Crystal; Symmetry; System; measured; Method; Result
tetragonal scheelite bismuth vanadium tetraoxide(001); I41/a, #88; film 11.6 angstroms in thickness; -; DFT (PBEsol); EA 5.1 eV
hexagonal WMoS4; P-6m2, #187; Nb replacing Mo (NbMo), sublattice concentration 1/4; -; rev-vdW-DF2; "unit-cell parameter a 3.196 angstrom; unit cell dimension c 12.19 angstrom; mean dopant-site bond length (CN = 6) 2.440 angstrom; ΔV_atom/V_atom 0.251 %"
monoclinic Pt3NiSi4; Pm, #6; neutral Ni self-interstitial (Ni_{i}), 32-site supercell, all Δμ = 0 relative to the elemental phases; -; DFT (PBEsol); formation enthalpy 0.2 eV
alpha-Ti; P63/mmc; (0001) surface, 9.2 Å film; Ti (P63/mmc): mean surface energy 1.7 J/m²; PET-OMAD-S (machine-learned potential); surface energy per unit area 1.9 J/m2
trigonal Na14Mn2O9; P-3, #147; neutral Na monovacancy (VNa) (site 1 of 3), 25-atom simulation cell; -; hybrid DFT (HSE06); "calculated occupied-unoccupied gap 1.872 eV; total spin magnetic moment of the cell 9 μB; maximum local spin moment 4.441 μB"
monoclinic Y3Ga2InN6; Cm, #8; -; -; DFT (PBE); hole conductivity effective mass (directional harmonic mean) 0.585 m_0
trigonal NiCuAl; P3m1, #156; -; -; DFT (PBE); formation energy per atom -0.2 eV atom⁻¹
ilmenite-type sodium metabismuthate(11-20); -; film 11.2 angstroms in thickness; bulk NaBiO3 (R-3): band gap 2.6 eV; hybrid DFT (HSE06); calculated VBM–CBM gap 2.4 eV
orthorhombic indium monoantimonide (InSb); Pmmn, #59; (010)-oriented surface, film 15.2 angstroms in thickness; -; DFT (PBE); "avg. NN distance rNN 2.975 angstrom; z_max − z_min of the slab's atomic positions 12.17 angstrom; separation of the closest pair of atoms 2.935 angstrom"
tetragonal SnGeO4(100); P-421m, #113; film 4.6 angstroms in thickness; -; CHGNet 0.3.0 (machine-learned potential); surface energy per unit area 0.7 J/m2
trigonal TaMoN2; P-3m1, #164; neutral Ta monovacancy (VTa), 36-site supercell, all Δμ = 0 relative to the elemental phases; -; SevenNet-0 (machine-learned potential); formation enthalpy 0.9 eV
NbB2; Cmmm; -; NbB2 (AlB2 type, P6/mmm): band gap 0 eV (a metal, no gap); rev-vdW-DF2; calculated VBM–CBM gap 0.0 eV